DFT results

- Cd3Zn2Te5 (I-4m2): GGA-PBEsol bulk modulus 45 GPa
- SnZn4Se5 (Imm2), +1% biaxial strain in the (001) plane: DD-RSH-CAM calculated smallest direct gap 1.894 eV
- NiAs-type ScTe, uniaxial [1-100] strain of +2%, laterally clamped: HSE (remark: without LO-TO splitting) highest zone-center phonon 204 cm-1
- Sr2Rh (Fm-3m): r²SCAN (remark: without LO-TO splitting) highest zone-center phonon 125 cm-1
- Sn2Pt2S7Te (Cm): SCAN+rVV10 calculated smallest direct gap 1.042 eV
- K5AuP2 (R-3m): GGA-PBEsol (remark: doubtful) static dielectric constant 15
- NaBaSF (P4/nmm), uniaxial strain ∥ [001]: +1.2%: HSE calculated band gap 4.3 eV
- CdSiP2 (I-42d), 2 GPa: M11-L calculated smallest direct gap 1.786 eV [lab value: CdSiP2 (I-42d) at ambient pressure: smallest direct gap 2.65 eV (298 K)]
- Ba3AlO4F (I4/mcm): r²SCAN (remark: without LO-TO splitting) highest zone-center phonon 701 cm-1
- scheelite-type ZrGeO4: r²SCAN (remark: without LO-TO splitting) highest zone-center phonon 794 cm-1 [lab value: highest zone-centre phonon 802 cm⁻¹ (powder, Raman spectroscopy)]
- CaPdP2O6 (R3): WC formation energy -1.8 eV/atom
- AlCoIrNi (Pmmm): PBEsol+DMFT largest lasting moment of a d shell in the paramagnet 0.703 μB, largest instantaneous moment of a d shell 1.565 μB, mass enhancement of the quasiparticles 1.742
- KCN (Pmmn), +6.75% shear strain between [001] and [100]: GGA-PBEsol lowest optical phonon at the zone centre (negative if imaginary) 52.21 cm⁻¹, mean electronic relative permittivity 2.115, long-wavelength refractive index (mean over directions) 1.454 [lab value: unstrained KCN (Fm-3m): refractive index 1.41 (single crystal, at 589 nm, 298 K)]
- NaLaRuH6 (F-43m), under +6.75% shear between [001] and [110]: GGA-PBEsol energy relative to the unstrained cell 5.068 meV/atom, shear stress 2.289 GPa
- HgZn3STe3 (P3m1), +2.4% biaxial strain parallel to (10-10): GAM calculated band gap 0.0 eV
- CaHfPt2Sn (I-4m2), lattice fixed to that of CaTiPt2Sn: GGA-PBEsol lowest optical phonon at the zone centre (negative if imaginary) 87.99 cm⁻¹